DFT results

trigonal Hf2MoSiC4 (P3m1); r²SCAN; ΔH_f: -0.1 eV per atom
M'-LuTaO4 (P2/c); r²SCAN; smallest separation between any tantalum atom and another atom: 1.874 Å
Hf2TiCoV4Ge4 (Amm2); GGA-PBEsol (remark: without LO-TO splitting); top zone-centre optical mode: 337 cm^-1
tetragonal Sn3Ge5 (P-4m2), +0.75% biaxial strain in the (110) plane; GGA-PBEsol; mean atomic volume: 27 Å³/atom
tetragonal Zr3AgZn2 (P4/mmm), +1.6% biaxial strain in the (001) plane; GGA-PBEsol; density of electronic states g(E) within roughly 0.2 eV on either side of the Fermi level: 0.705 states/eV per atom; E(ε) − E(0): 2.042 meV/atom; mean in-plane stress (negative in compression): 1.046 GPa
trigonal V2Fe (P-3m1); r²SCAN; ΔH_f: 0.0 eV per atom
Ir2As2TeSe (P21); PET-OMat-S (machine-learned potential); Hill shear modulus: 88.43 GPa; Hill-averaged Young's modulus: 219.5 GPa; ω_max(Γ) of the simulation cell: 257.4 cm^-1; IrAsTe–IrAsSe mixing energy (P213 endmembers as reference): 22.27 meV/atom; Hill-averaged Poisson ratio: 0.241; longitudinal wave velocity of the polycrystalline aggregate: 4.934 km s⁻¹
orthorhombic Sc4ZnCd3Sn4 (Imm2); vdW-DF-C09 (remark: doubtful: it includes the strain energy of another functional's geometry); ΔH_f: -0.4 eV per atom
Mg3ZnO4 (P-6m2), +3% uniaxial strain along [11-20], other dimensions held; WC; computed direct band gap: 2.542 eV
tetragonal Cs4TlBr5 (I4), +1% biaxial strain in the (001) plane; DD-r²SCANH+SOC; computed energy band gap: 6.1 eV
cubic LuAl (Pm-3m), +1.6% uniaxial strain along [001], other dimensions held; HSE; density of electronic states g(E) within roughly 0.2 eV on either side of the Fermi level: 0.354 states/eV per atom; average Fermi velocity: 8.049 10⁵ m/s; E(ε) − E(0): 1.592 meV/atom; uniaxial stress σ (positive in tension): 1.547 GPa
K2NiF4-type Ca2SiO4; SOGGA; mean atomic volume: 11 Å³/atom [experiment: Ca2SiO4 (P21/c): volume = 12.33 Å³/atom (diffraction)]
hexagonal PuCl3 (P63/m); GGA-PBEsol; a-axis lattice constant: 7.288 Å; cell length c: 4.155 Å; density: 6.089 g/cm3; average distance from each atom to its closest neighbor: 2.835 Å; shortest Pu nearest-neighbour distance: 2.835 Å; distance from Pu to its farthest first-shell neighbor: 2.873 Å [experiment: a = 7.395, c = 4.246 Å (Y(OH)3 type), density = 5.71 g/cm³ (hexagonal, 298 K)]
monoclinic PbSnSSe (P21/m); HSE (remark: doubtful); electron effective mass: 0.16 m₀
tetragonal AuCu2AsTe4 (I-42m); r²SCAN+SOC; ΔH_f: 0.0 eV per atom
cubic MgY2Zn (Fm-3m); WC; mean atomic volume: 24 Å³/atom
monoclinic BaSrN6Cl2 (Pm); HSE; computed energy band gap: 5.4 eV
cubic CaAgAs (F-43m); PET-OMat-S (machine-learned potential); mean atomic volume: 24 Å³/atom [experiment: CaAgAs (P-62m): volume = 21.32 Å³/atom (diffraction)]
trigonal SrMg5P4 (P-3m1); GGA-PBEsol; electron effective mass: 0.47 m₀
Cr2CoAl3 (P4/mmm); GGA-PBEsol (remark: not the ground state); density of electronic states g(E) within roughly 0.2 eV on either side of the Fermi level: 0.664 states/eV per atom; DOS spin polarization near E_F: -6.10 %; Hill shear modulus: 80.38 GPa; Hill-averaged Young's modulus: 202.3 GPa; C11: 196.8 GPa; C12: 77.14 GPa
cubic Rb2LiYI6 (Fm-3m); r²SCAN; computed energy band gap: 3.4 eV
trigonal Sc2InGaO6 (P-3m1), -2% uniaxial strain along [0001]; MACE-MPA-0 (machine-learned potential) (remark: without LO-TO splitting); top zone-centre optical mode: 594 cm^-1
Mg2C3 (C2/m), +3% biaxial strain in the (100) plane; PET-MAD-S 1.6 (machine-learned potential); mean atomic volume: 11 Å³/atom
monoclinic Mg6Ga3Si2Ge (C2), -0.8% biaxial strain in the (001) plane; r²SCAN (remark: without LO-TO splitting); top zone-centre optical mode: 349 cm^-1